First-principles data

Calculations on hexagonal nickel(II) sulfide (-1% biaxial strain in the (0001) plane) with DFT (PBE) yield an electronic DOS in a window of about ±0.2 eV centered on the Fermi energy of 0.607 states/eV per atom and an average Fermi velocity of 3.553 10⁵ m/s. With DFT (PBE), we obtain for PtCdAl2 in P-3m1, #164 (remark: doubtful: it includes the strain energy of another functional's geometry) an E_form of -0.4 eV per atom. Calculations on Pb2SnTiO6 in Pmm2, #25 with DFT (PBE) yield a me* of 0.61 m_0. With r2SCAN meta-GGA, we obtain for LaHfNO2 in Imma, #74 an E_form of -3.1 eV per atom. Calculations on Co6ZrPtGe5 in P-6m2, #187 with PET-OMat-S (machine-learned potential) yield an E_form of -0.3 eV per atom. Calculations on a sheet of Sn3Ge5S4Se4 (+3% biaxial strain in its plane) with DFT-LDA (remark: doubtful) yield an IP of 5.1 eV. Calculations on YSc4AlN6 in Cm, #8 with SevenNet-0+D3(BJ) (machine-learned potential) (remark: without LO-TO splitting) yield a highest-frequency Γ mode without LO–TO splitting of 723 cm⁻¹. With DFT (PBE), we obtain for HfSi2O6 in C2/c, #15 an E_form of -3.0 eV per atom. With GW (G0W0@PBE), we obtain for InGaN2 in P3m1, #156 a calculated direct band gap of 0.693 eV. As measured, In0.5Ga0.5N (alloy, wurtzite, P63mc) has a band gap of 1.75 eV (film, 295 K, optical absorption). Calculations on W2PtNi in C2/m with MACE-MPA-0 (machine-learned potential) yield an E_form of 0.0 eV per atom. With PET-OMat-S (machine-learned potential), we obtain for GeSi3 in P21/m, #11 (at 1.5 GPa) (remark: without LO-TO splitting) a highest-frequency Γ mode without LO–TO splitting of 502 cm⁻¹. Experiment gives Si0.75Ge0.25 (diamond-type random alloy, Fd-3m) a highest zone-centre phonon of 502 cm⁻¹ (film, 300 K, Raman scattering). Calculations on NbSiC2 in P63mc with PET-OMat-S (machine-learned potential) yield a single-crystal elastic constant C44 of 42.09 GPa. Calculations on Cr2Fe2V2Si5 in Ibam, #72 with DFT (PBE) yield a largest single-site spin moment (m_max) of 1.150 μ_B. With RPBE, we obtain for Ti3Pb in P63/mmc, #194 (+3.6% biaxial strain in the (0001) plane) an electronic DOS in a window of about ±0.2 eV centered on the Fermi energy of 1.466 states/eV per atom, an energy relative to the unstrained structure of 24.94 meV atom⁻¹ and a direction-averaged in-plane stress σip (positive for tension) of 5.064 GPa. With MACE-MPA-0 (machine-learned potential), we obtain for InGaP2 in P3m1, #156 (-0.8% biaxial strain in the (0001) plane) a lowest optical-branch frequency at the BZ center (negative for an imaginary mode) of 68.24 cm⁻¹. With r2SCAN meta-GGA, we obtain for a sheet of NbSSe (-0.5% biaxial strain in its plane) (remark: doubtful) an electron work function of 5.7 eV.